Simulation summary

[GGA-PBEsol] Zn2Si2P3As (C2): calculated lowest direct bandgap = 1.095 eV
[r2SCAN+D3(BJ)] thiourea (CH4N2S) phase VI, pressurized to 3 GPa: longest N–neighbour distance in the first coordination sphere = 1.020 Å, volume strain ε_V = -13.28 %
[PET-OMat-S (machine-learned potential)] InTaNi2 (P4/mmm), on the lattice of AlTaNi2: bulk modulus B = 274 GPa
[MACE-MPA-0 (machine-learned potential)] Zr6RuS (P-1): cell volume per atom = 21.0 Å3/atom
[r2SCAN+D3(BJ)] Ti2Br5Cl (Amm2), on the lattice of Zr2Br5Cl (remark: doubtful: two programs disagree under rVV10): largest local magnetic moment (spin contribution) = 0.875 μB
[r²SCAN] CdHg2Zn2Se5 (R3m), on the lattice of CdHg2Zn2S5: calculated lowest direct bandgap = 0.436 eV
[PET-OMat-S (machine-learned potential)] cubic MnTiF6 (Fm-3m): Hill-averaged shear modulus G_H = 12.04 GPa, Young's modulus (Voigt–Reuss–Hill average) = 34.19 GPa, C11 = 142.6 GPa, C12 = 35.13 GPa, C44 = 1.15 GPa, ν_H = 0.420
[MACE-MPA-0 (machine-learned potential)] cubic Ba2ZnUO6 (Fm-3m): heat of formation = -2.92 eV/atom
[MACE-MPA-0 (machine-learned potential)] rhombohedral Li2KAsI6 (R-3): bulk modulus B = 9 GPa
[rev-vdW-DF2] trigonal InSiTe3 (P-31m), shear strain of +1.5% between the [11-20] and [1-100] directions: calculated VBM–CBM gap = 0.19 eV
[r²SCAN] γ-ZrH, ε_biax = -0.8% in the (001) plane: cell length a = 3.227 Å, c-axis length = 4.996 Å, density ρ = 5.890 g/cm^3, average distance from each atom to its closest neighbor = 2.040 Å, shortest Zr–neighbor distance in the first coordination shell = 2.040 Å, longest Zr–neighbour distance in the first coordination sphere = 2.040 Å [lab value: unstrained ZrH (P42/mmc): a = 3.243, c = 4.948 Å (diffraction)]
[AM05] orthorhombic AsSbSTe2 (Imm2) (remark: doubtful: it includes the strain energy of another functional's geometry): heat of formation = 0.07 eV/atom
[rev-vdW-DF2] WSeBr2I2 (P1): density ρ = 5.679 g/cm^3, average distance from each atom to its closest neighbor = 2.465 Å, cell length a = 6.578 Å, b-axis length = 7.085 Å, c-axis length = 10.18 Å, avg. NN distance at the Se site (2 neighbors) = 2.845 Å
[LDA] stibnite Sb2S3 (Pnma), +1.5% uniaxial strain along [001], other dimensions held: calculated VBM–CBM gap = 1.22 eV [lab value: unstrained Sb2S3 (orthorhombic, Pnma): band gap 1.7 eV (300 K)]
[GGA-PBEsol] orthorhombic Cs3AgGe4 (Pmmn): cell volume per atom = 35.4 Å3/atom
[r²SCAN] BaMoO4 (I41/a), at 16 GPa: calculated lowest direct bandgap = 4.384 eV [lab value: BaMoO4 (scheelite, I41/a) at ambient pressure: optical gap 4.5 eV (powder, ball-milled 5 h at 500 rpm, crystallite size 24 nm, UV-Vis absorption)]